ZrAl₂MgO₆ (space group P4/mmm, tetragonal) | SevenNet-0 (machine-learned potential) | volume: 10 Å³ per atom
ordered Si₀.₅Ge₀.₅ (space group I4̄m2, tetragonal) | GFN1-xTB (tight binding) | volume: 18 Å³ per atom
SnAuMgAg (space group F4̄3m, cubic), at p = 4.5 GPa | r²SCAN | volume: 18 Å³ per atom
orthorhombic platinum silicide (space group Pnma, orthorhombic), biaxially strained by +2.4% in the (001) plane | GGA-PBE | volume: 16 Å³ per atom; vs experiment: unstrained PtSi (Pnma): volume 14.79 Å³/atom (diffraction)
ScZn2Se3F (space group P-6m2) | rev-vdW-DF2 | volume: 18 Å³ per atom
AlZrN₂ (space group P3̄m1, trigonal) | GGA-PBE | volume: 11 Å³ per atom
skutterudite cobalt triantimonide, +1.5% [111] uniaxial strain | GGA-PBE | volume: 24 Å³ per atom; vs experiment: unstrained CoSb3 (Im-3): volume 23.05 Å³/atom (diffraction)
NaCl-type lanthanum arsenide, at p = 4 GPa | PET-OMat-S (machine-learned potential) | volume: 28 Å³ per atom; vs experiment: LaAs (Fm-3m) at ambient pressure: volume 28.72 Å³/atom (diffraction)
ordered Mg₀.₅Zn₀.₅SiN₂ (space group Pc, monoclinic), at p = 5 GPa | PET-MAD-S 1.6 (machine-learned potential) | volume: 10 Å³ per atom
PbZnO₂ (space group P4mm, tetragonal) | rev-vdW-DF2 | volume: 16 Å³ per atom
ordered In₀.₅Ga₀.₅P₀.₅Sb₀.₅ (space group Pmm2, orthorhombic), biaxially strained by +1.2% in the (100) plane | vdW-DF-cx | volume: 28 Å³ per atom
Ru11Rh (space group Pmm2) | RPBE | volume: 14 Å³ per atom
ordered Ta₀.₅Nb₀.₅C (space group C2/m, monoclinic), +1.6% [001] uniaxial strain | PET-OMat-S (machine-learned potential) | volume: 11 Å³ per atom
Hf2TaNbC4 (space group P4/mmm) | GGA-PBE | volume: 12 Å³ per atom
ordered Sc₀.₈Al₀.₂N (space group C2/m, monoclinic) | r2SCAN+rVV10 | volume: 11 Å³ per atom
ferroelectric lithium tantalate, -2% [112̄0] uniaxial strain | PET-MAD-S 1.6 (machine-learned potential) | volume: 10 Å³ per atom; vs experiment: unstrained LiTaO3 (R3c): volume 10.57 Å³/atom (293 K, diffraction)
ordered MgSe₀.₂₅Te₀.₇₅ (space group P3m1, trigonal), biaxially strained by -0.75% in the (0001) plane | vdW-DF-cx | volume: 32 Å³ per atom
Ni₃NCl₃ (space group Pm3̄m, cubic) | PET-OMat-S (machine-learned potential) | volume: 14 Å³ per atom
Sn₃TiS₈ (space group Pm, monoclinic), biaxially strained by -0.8% in the (001) plane | PBE+D3(BJ) | volume: 21 Å³ per atom
ordered PbZr₀.₅Ti₀.₅O₃ (space group R3m, rhombohedral), biaxially strained by -1.6% in the (0001) plane | GGA-PBEsol | volume: 13 Å³ per atom
fcc tin | PW91 | volume: 28 Å³ per atom; vs experiment: Sn (I41/amd): volume 27.05 Å³/atom (diffraction)
Mo₂WTaS₈ (space group P3m1, trigonal) | GFN1-xTB (tight binding) (remark: doubtful: it relaxed to a cell whose proportions differ from the given one's by over 8%) | volume: 17 Å³ per atom
NiTi₂Si₆ (space group Immm, orthorhombic) | SevenNet-l3i5 (machine-learned potential) (remark: doubtful: it relaxed to a cell whose proportions differ from the given one's by over 8%) | volume: 16 Å³ per atom
PbFCl-type BaFBr | PBEsol+D3(BJ) | volume: 24 Å³ per atom; vs experiment: volume 25.20 Å³/atom (diffraction)
LaScO₃ (lanthanum scandate) (space group P3m1, trigonal) | SevenNet-l3i5+D3(BJ) (machine-learned potential) | volume: 14 Å³ per atom; vs experiment: LaScO3 (Pnma): volume 13.31 Å³/atom (diffraction)
rhombohedral vanadium(III) oxide, -2.4% [0001] uniaxial strain | MACE-MPA-0 (machine-learned potential) (remark: doubtful: it relaxed to a cell whose proportions differ from the given one's by over 8%) | volume: 11 Å³ per atom; vs experiment: unstrained V2O3 (R-3c): volume 9.91 Å³/atom (diffraction)
InAu₂ (space group P6₃/mmc, hexagonal) | PET-OMat-S (machine-learned potential) | volume: 20 Å³ per atom
In4As3P (space group P-43m) | GFN1-xTB (tight binding) | volume: 28 Å³ per atom
In₃As₂Sb (space group P3m1, trigonal) | LDA | volume: 30 Å³ per atom
Zn₂PbPSb (space group P4mm, tetragonal), at p = 4 GPa | MACE-MPA-0 (machine-learned potential) | volume: 24 Å³ per atom
2H-silicon carbide (space group P6₃mc, hexagonal), -2% [11̄00] uniaxial strain | GFN1-xTB (tight binding) | volume: 11 Å³ per atom; vs experiment: unstrained SiC (P63mc): volume 10.34 Å³/atom (diffraction)
MnTe (manganese telluride) (space group Fm3̄m, cubic), AFM, alternating (001) planes | GGA-PBEsol | volume: 22 Å³ per atom; vs experiment: MnTe (P63/mmc): volume 25.70 Å³/atom (300 K, diffraction)